DFT results

With r2SCAN, we obtain for orthorhombic AgF2 a computed band gap of 0.0 eV. When it is measured, the band gap is 2.2 eV (alpha-AgF2, ceramic, spectroscopic ellipsometry).

Calculations on trigonal ordered GaSe0.5S0.5 (P3m1, trigonal) with PBE+D3(BJ) yield an average electron effective mass of 0.15 mₑ.

Calculations on monoclinic PdSeO3 (P21/m, monoclinic) with optB88-vdW (remark: doubtful) yield an average electron effective mass of 2.21 mₑ.

With r2SCAN, we obtain for a (100)-oriented tetragonal ordered In0.2Ga0.8As surface (I-4, tetragonal) (9.1 Å film) an ionisation energy of 5.2 eV.

With PBE+D3(BJ), we obtain for a sheet of As2SSe2 (Cm) (2 layers) a computed band gap of 0.9 eV. When bulk As2SSe2 (amorphous) is measured, the optical gap is 1.62 eV (298 K, photon energy where absorption coefficient is about 8 cm-1, optical transmission).

With PBE, we obtain for a neutral Si vacancy (V_Si) (next to 3 Ge and 1 Si) in orthorhombic ordered Si0.5Ge0.5 (Pmm2, orthorhombic) (32-atom cell, Ge-rich) a defect formation enthalpy ΔHf of 3.0 eV.

Calculations on a (11-20)-oriented trigonal SbPbAsO6 surface (P312, trigonal) (10.4 Å film) with r2SCAN yield an average nearest-neighbor distance of 1.901 Å, a vertical distance between the film's topmost and bottommost nuclei of 10.01 Å and a minimum nearest-neighbour distance of 1.684 Å.

Calculations on rhombohedral In3GaAlN5 (R3m, rhombohedral) with r2SCAN yield a computed largest gap near EF of 0.397 eV and a computed occupied-unoccupied gap of 0.397 eV.

Calculations on a neutral Mo vacancy (V_Mo) in a sheet of MoS2 (under -2.4% of biaxial strain in its plane, 36-atom cell, S-rich) with PET-OMat-S (machine-learned potential) yield a defect formation enthalpy ΔHf of 3.7 eV.

Calculations on a (010)-oriented orthorhombic CoNiSi2 surface (Pmc21, orthorhombic) (17.5 Å film) with PBE yield an electronic DOS in a window of about ±0.2 eV centered on the Fermi energy of 0.436 states/eV per atom.

Calculations on an isolated sheet of NiPSe2S with optB86b-vdW (remark: not the ground state) yield a computed band gap of 0.0 eV.

With PBE, we obtain for cubic GdLi (Pm-3m, cubic) a magnetic moment per atom of 3.9 μ_B/atom.